DFT results

compound; space group; functional; V/N [Å3/atom]; experiment
MgZn3O4; Pm; GGA-PBEsol; 12; -
Nb1 Ru2 Ta1; P4/mmm; GGA-PBE; 16; -
Ga3 Zr1; I4/mmm; GGA-PBE; 18; volume = 17.21 Å³/atom (diffraction)
Al1 Ga1 O6 Sc2; R3; SevenNet-0 (machine-learned potential); 11; -
Ge2 Ni2 Pd4 Sn1; Pm; GGA-PBEsol; 14; -
Ca1 H3 Ni1; Pm3̄m; MACE-MPA-0 (machine-learned potential); 9; volume = 8.96 Å³/atom (diffraction)
Mg2AlIn3S8; R-3m; RPBE; 23; -
anatase-type zirconia; -; r²SCAN; 14; ZrO2 (P21/c): volume = 11.88 Å³/atom (diffraction)
N3 Nb3 Si2 Zr2; Cm; MACE-MPA-0 (machine-learned potential); 14; -
Ag2 Al3 Ni1; P4/mmm; PET-OMat-S (machine-learned potential); 15; -
Cu2GeSe4; I-42m; GGA-PBEsol; 22; -
In1 O3 Sc1; C2/m; MACE-MPA-0 (machine-learned potential); 13; -
zinc-blende aluminum antimonide; -; optB88-vdW; 30; volume = 28.86 Å³/atom (diffraction)
Al1 Ga2 Li3 O6; C2/m; MACE-MPA-0 (machine-learned potential); 8; -
Se1 Te1 W1; P6₃mc; PBE+D3(BJ); 22; -
T′-Nd2CuO4; I4/mmm; GGA-PBE; 13; volume = 13.53 Å³/atom (diffraction)
Ge1 Mg1 O5 Sn1; Amm2; rigid-ion Morse (force field); 12; -
Bi2Te3; R-3m; PBE+D3(BJ); 34; volume = 33.95 Å³/atom (diffraction)
Bi2 S3 Sb2 Se3; Cm; PBE+D3(BJ); 26; -
Al1 In1 Ni2 Zr1; Cmmm; LDA; 15; -
tungsten mononitride; P6₃mc; PET-OMat-S (machine-learned potential); 12; WN (P-6m2): volume = 10.23 Å³/atom (diffraction)
TiMoSe4; Pmma; PBE+D3(BJ); 20; -
Mo2 W1; Fmmm; SevenNet-0 (machine-learned potential); 16; -
spinel ZnNi₂O₄; -; PET-OMat-S (machine-learned potential); 10; -